LDA gives strontium manganese cobalt oxide (Sr$_2$MnCoO$_6$) [No. 123] ((100) plane strained biaxially by -1.6%) an atomic volume of 10.2 Å³ per atom.
rSCAN predicts that zirconium titanium tantalum silicide (ZrTi$_2$TaSi$_8$) [No. 25] has an atomic volume of 15.0 Å³ per atom.
PBEsol gives α-quartz-type GaAsO4 [P3121] a formation energy from the elements of -1.48 eV per atom. In experiments on it, the formation enthalpy is -240.6 kcal/mol, or -1.739 eV/atom (298 K).
PBE+D3(BJ) predicts that yttrium selenide (Y$_2$Se$_3$) [No. 166] has an atomic volume of 27.5 Å³ per atom.
optB86b-vdW gives TaAl$_3$ intermetallic [No. 139] an atomic volume of 15.8 Å³ per atom.
HSE06 gives zirconium tin molybdenum sulfide (Zr$_2$SnMoS$_8$) [No. 10] a calculated bandgap of 0.00 eV.
MACE-MPA-0 (machine-learned potential) gives Pt$_2$GaAl$_2$ intermetallic [No. 156] (remark: without LO-TO splitting) an ω$_{max}$(Γ) of 309 cm-1.
LDA gives Sc4ZnPb [P-6m2] (remark: doubtful: it includes the strain energy of another functional's geometry) a formation energy from the elements of -0.33 eV per atom.
PW91 predicts that yttrium titanium oxide (YTiO$_3$) [No. 194] (remark: doubtful: it includes the strain energy of another functional's geometry) has a formation energy from the elements of -3.31 eV per atom.
HSE06 predicts that AlB$_3$P$_4$ [No. 187] has a calculated bandgap of 0.95 eV.
PBE predicts that R8 Si [R-3] has an atomic volume of 18.2 Å³ per atom. Experimentally, Si (Fd-3m) has a volume of 20.02 Å³/atom (298 K, diffraction).
r²SCAN predicts that body-centered cubic Ag has a density of electronic states g(E) within roughly 0.2 eV on either side of the Fermi level of 0.264 states/eV per atom and a mean magnitude of the group velocity on the Fermi surface of 14.60 10⁵ m/s.
PW91 predicts that InAl$_2$PAs$_2$ [No. 119] (under 1 GPa pressure) has a directional harmonic mean hole mass ⟨1/m$_h$*⟩⁻¹ of 0.196 m₀.
SCAN predicts that lanthanum manganese aluminum oxide (La$_2$MnAlO$_6$) [No. 123] (under 16 GPa pressure) has a net spin moment of 0.33 μB per atom.
AM05 gives lanthanum lutetium scandium oxide (LaLuSc$_2$O$_6$) [No. 164] a directional harmonic mean hole mass ⟨1/m$_h$*⟩⁻¹ of 2.124 m₀.
PBEsol gives ordered Sn$_{0.2}$Si$_{0.8}$C [No. 156] (+2% uniaxial strain parallel to [0001]) a calculated bandgap of 0.73 eV.